Simulation summary

Calculations on Mn₅V₃ (No. 65) with PBEsol+DMFT yield a calculated energy gap of 0.00 eV.

In the lab, SrCuO2 (Cmcm) shows an optical gap of 1.42 eV (roughly, for light polarised along the Cu–O chains, at 300 K, by optical absorption and photoreflectance, on a single crystal). Calculations on orthorhombic SrCuO₂ (-2% uniaxial strain along [010]) with PBEsol+DMFT yield a calculated energy gap of 3.12 eV.

With r²SCAN+rVV10, we obtain for Nb₂Re₂S₅Te₃ (No. 156) a density of states within about 0.4 eV of the Fermi energy of 0.740 states/eV per atom.

With DFT-PBEsol, we obtain for TiPtAg₂ (No. 11) a density of states within about 0.2 eV of the Fermi energy of 0.576 states/eV per atom.

With PBEsol+DMFT, we obtain for Ba3CoV2O9 (P-3m1) a largest screened d-shell local moment in the paramagnetic phase of 2.817 μ_B and a largest equal-time local magnetic moment of any d shell of 2.858 μ_B.

Experiment gives CdO (Fm-3m) at ambient pressure a smallest direct gap of 2.3 eV (approximate). With M06-SX, we obtain for CdO (Pm-3m) (at 12 GPa) (remark: doubtful) a calculated direct gap E_g,dir of 1.699 eV.

With hybrid DFT (HSE06), we obtain for TaRh₂B₄ (No. 71) (remark: without LO-TO splitting) a highest optical phonon frequency at Γ of 762 cm^-1.

Calculations on CdGa₃ (No. 65) with DFT-PBEsol yield a calculated energy gap of 0.00 eV.

Calculations on CaLaLiIn (No. 129) with DFT-PBEsol yield a mean atomic volume of 28.3 Å3/atom.

With DFT (r2SCAN), we obtain for La2OsRhSi4 (Amm2) a formation energy from the elements of -0.91 eV per atom.

In the lab, PTlF6 (Pa-3) shows a volume of 15.64 Å³/atom (diffraction). With DFT-PBEsol, we obtain for PTlF₆ (No. 148) a mean atomic volume of 21.3 Å3/atom.

Calculations on AcCd₂BiO₆ (No. 146) (-3.6% biaxial strain in the (0001) plane) with DFT-PBEsol yield a calculated energy gap of 0.80 eV.

With DFT (r2SCAN), we obtain for LiY₂RuO₆ (No. 12) (at 5 GPa) a maximum atom-resolved spin moment of 2.047 μ_B.

Calculations on C7H9NO2S (P1) with GW (G0W0@PBE) yield a calculated direct gap E_g,dir of 6.527 eV.

With hybrid DFT (HSE06), we obtain for Mg3PtAg2 (P4/mmm) a density of states within about 0.2 eV of the Fermi energy of 0.256 states/eV per atom.

Calculations on LuTi3N4 (P63/mmc) with HSE12s (remark: without LO-TO splitting) yield a highest optical phonon frequency at Γ of 636 cm^-1.

With rSCAN, we obtain for AuCu (No. 221) a density of states within about 0.2 eV of the Fermi energy of 0.291 states/eV per atom and an average v_F of 11.28 10⁵ m/s.

With DFT-PBEsol, we obtain for Mg3LuAl2N3O3 (C2/m) a mean atomic volume of 9.8 Å3/atom.

With hybrid DFT (HSE06), we obtain for Ag₂CdGeSe₃Te (No. 8) (+1% uniaxial strain along [100], other dimensions held) an average distance from each atom to its closest neighbor of 2.522 Å, a shortest Ag–neighbor distance in the first coordination shell of 2.660 Å and a maximum first-shell Ag–neighbour separation r_max of 2.784 Å.

With DFT-PBEsol, we obtain for NaHgPS4 (I-4) a calculated energy gap of 2.21 eV.

Calculations on ZrTiSnS₆ (No. 148) (R-3 order with 0% unlike pairs) with HSE06+D3 yield a density of 3.740 g/cm^3, an average distance from each atom to its closest neighbor of 2.497 Å, a cell parameter a of 6.191 Å and a c of 36.13 Å.

With TM, we obtain for ScAgSnS₄ (No. 74) a calculated energy gap of 0.26 eV.

Calculations on HfZr₃Sb₂As₂ (No. 156) with DFT (r2SCAN) yield a formation energy from the elements of -1.09 eV per atom.

With hybrid DFT (HSE06), we obtain for TiAg (No. 141) (remark: doubtful) an arithmetic mean of the Voigt and Reuss shear moduli of 40.97 GPa, an E_VRH of 108.7 GPa, an energy relative to the P4/mmm phase of -145.9 meV per atom, a Poisson's ratio (Hill) of 0.327, a polycrystalline P-wave velocity of 4.639 km/s and a S-wave velocity of the polycrystalline material of 2.353 km/s.